DFT results

## MgCdSSe (space group P3m1, No. 156), (11-20) face, 8.4 Å film
SCAN results
remark: doubtful: it includes the strain energy of another functional's geometry
specific surface energy: 0.43 J m⁻²

## ordered Si1.5Ge0.5C (space group I-4m2, No. 119), (1 0 0) face, 9.8 Å film
GGA-PBEsol results
electron work function: 4.48 eV

## chalcopyrite CuGaTe2, (1 1 0) face, 8.5 Å film
GGA-PBEsol results
mean distance to the closest neighbouring atom: 2.531 angstrom
z_max − z_min of the slab's atomic positions: 6.991 angstrom
shortest interatomic distance: 2.473 angstrom

## PdAu (space group P4/nmm, No. 129), (1 0 0) face, 8.6 Å film
r2SCAN meta-GGA results
electron work function: 4.99 eV

## AuCuSn2 (space group P-3m1, No. 164), (10-10) face, 3.7 Å film
GGA-PBE results
density of electronic states g(E) within roughly 0.2 eV on either side of the Fermi level: 0.568 states/eV per atom

## ordered CaSn0.5Ge0.5 (space group Amm2, No. 38), In dopant on a Sn site (In_Sn), 25% In
GGA-PBEsol results
density of electronic states g(E) within roughly 0.4 eV on either side of the Fermi level: 0.432 states/eV per atom

## Mg2ZnO3 (space group P-3m1, No. 164), neutral vacancy on the Mg sublattice (V_Mg) (site 1 of 2), 48-atom cell, from the pure elements
DFT-LDA results
defect formation energy: 8.03 eV

## ordered Mg0.5Cd0.5S (space group R3m, No. 160), (11-20) face, 4.1 Å film
GGA-PBEsol results
specific surface energy: 0.45 J m⁻²

## demicheleite-(I) (BiSI), Se dopant on a S site (Se_S), 1 in 8
DFT-LDA results
remark: doubtful: it includes the strain energy of another functional's geometry
substitution energy: 0.20 eV

## SnSi4C2Ge3 (space group Cm, No. 8), (0 1 0) face, 3.6 Å film
GGA-PBEsol results
VBM depth below vacuum: 4.89 eV

## Ba2SrSn3O9 (space group P-3m1)
HSE06@PBE results
calculated band gap: 2.35 eV

## ordered AlSb0.25As0.75 (space group P-43m, No. 215)
MACE-MPA-0 (machine-learned potential) results
shear modulus (VRH average): 30.45 GPa
Young's modulus (Voigt–Reuss–Hill average): 79.83 GPa
ω_max(Γ) of the simulation cell: 328.0 cm^-1
mixing enthalpy with respect to F-43m AlSb and F-43m AlAs: 27.98 meV/atom

## tungstenite (WS2) (space group P63/mmc, No. 194), 2D slab, 3 layers
rev-vdW-DF2 results
cleavage energy: 0.39 J m⁻²

## ordered Sn0.75Ge0.25 (space group C2/c, No. 15), (0 0 1) face, 6.0 Å film
GGA-PBEsol results
mean distance to the closest neighbouring atom: 2.851 angstrom
z_max − z_min of the slab's atomic positions: 4.554 angstrom
shortest interatomic distance: 2.489 angstrom

## NaBiS2 (space group R-3m), (11-20) surface, 6.1 Å film
HSE06 hybrid DFT results
calculated minimum direct band gap: 1.009 eV
experimental value: NaBiS2 (alloy, Fm-3m): band gap = 1.4 eV (nanostructure, optical absorption)

## CoV2O4 spinel, neutral Li in an interstitial position (Li_i), 28-atom cell
r2SCAN meta-GGA results
remark: doubtful: the result may have an error that comes from the set-up or the analysis
M_tot per cell: 27.76 μB

## TaSiC2 (space group P63mc, No. 186), neutral Si antisite on the Ta site (Si_Ta), 32-atom cell
revPBE results
density of electronic states g(E) within roughly 0.4 eV on either side of the Fermi level: 0.323 states/eV per atom

## alpha-SnS (space group Pnma, No. 62), 2D slab, 1 layer
rev-vdW-DF2 results
remark: doubtful
calculated band gap: 1.43 eV
experimental value: SnS (orthorhombic monolayer, Pnma): optical gap = 1.4 eV (monolayer, UV-visible absorption)

## InGaSe2 (space group Pm), sheet, 1 layer
HSE06@PBE results
calculated minimum direct band gap: 2.581 eV

## hydrophilite (CaCl2)
GGA-PBEsol results
remark: doubtful: the cells may differ in a second way, such as a distortion that only some of them made, so their differences needn't come from the stated change
⟨ε∞⟩: 2.855

## Si6C5Ge (space group Pmm2), Al substituting for Si (site 3 of 4), 1 in 24
WC results
density of electronic states g(E) within roughly 0.4 eV on either side of the Fermi level: 0.055 states/eV per atom

## Li4SiO4 (space group P-1), N substituting for O (site 2 of 4), 1 in 16
PBEsol+D3(BJ) results
calculated max. energy gap near EF: 3.441 eV
calculated E_gap (HOMO-LUMO): 0.297 eV

## Lu2YN3 (space group Immm, No. 71), (0 1 0) face, 9.6 Å film
GGA-PBE results
mean distance to the closest neighbouring atom: 2.318 angstrom
z_max − z_min of the slab's atomic positions: 7.193 angstrom
shortest interatomic distance: 2.301 angstrom

## AlInGa6P4As4 (space group P1)
r2SCAN meta-GGA results
remark: doubtful: it includes the strain energy of another functional's geometry
mixing enthalpy with respect to Cm InGa3P2As2 and Cm AlGa3P2As2: 1.266 meV/atom

## ordered PtP1.75Sb0.25 (space group R3, No. 146), Sn dopant on a P site (Sn_P) (site 2 of 3), 14.3% Sn
GGA-PBE results
calculated E_gap (HOMO-LUMO): 0.000 eV

## Li4NH (space group C2/c, No. 15), C dopant on a N site (C_N), 1 in 4
HSE06+D3(BJ) results
remark: doubtful
calculated max. energy gap near EF: 1.056 eV

## scheelite-type BaWO4 (space group I41/a, No. 88), Pb dopant on a Ba site (Pb_Ba), 1 in 4
GGA-PBE results
substitution energy: 4.46 eV

## HfCoNiSi2 (space group I-4m2, No. 119), (1 0 0) face, 5.5 Å film
r2SCAN meta-GGA results
remark: doubtful: the cell's symmetry or starting geometry may have kept it from a lower structure
density of electronic states g(E) within roughly 0.2 eV on either side of the Fermi level: 0.940 states/eV per atom

## BaSr (space group Pm-3m)
WC results
density of electronic states g(E) within roughly 0.4 eV on either side of the Fermi level: 1.510 states/eV per atom

## ordered HfS1.5Se0.5 (space group P3m1, No. 156), P dopant on a S site (P_S) (site 1 of 3), 1 in 12
r2SCAN+rVV10 results
remark: doubtful
M_tot per cell: 0.221 μB
maximum spin magnetic moment on a single atom: 0.041 μB

## Pb2SnHfO6 (space group P4mm)
MACE-MPA-0 (machine-learned potential) results
heat of formation: -2.13 eV atom⁻¹

## spinel Zn2SnO4 (space group Fd-3m, No. 227), neutral vacancy on the Zn sublattice (V_Zn), 28-atom cell
r2SCAN meta-GGA results
average displacement of first-nearest-neighbor atoms away from the defect site: 0.166 angstrom
displacement d_max of the most displaced host atom: 0.257 angstrom